Crystal & Symmetry & Case & Functional & Result & experimental value \\
\hline
Al₄GaAsSb₄ & R3m, rhombohedral & - & r2SCAN & volume 28.1 A^3/atom & - \\
InSbS₄ & C2/m, monoclinic & - & HSE06 & calculated Eg^dir 1.573 eV & - \\
Ni₅Pt & P4/mmm, tetragonal & - & BLYP+SOC & average DOS within approximately ±0.2 eV of the Fermi level 1.641 states/eV per atom; maximum site-projected spin moment 0.640 Bohr magnetons; maximum on-site orbital magnetic moment (absolute value) 0.060 Bohr magnetons & - \\
beryllia & P6₃/m, hexagonal & under 3 GPa pressure & r2SCAN & volume 8.0 A^3/atom & BeO (P63mc) at ambient pressure: volume 6.90 Å³/atom (diffraction) \\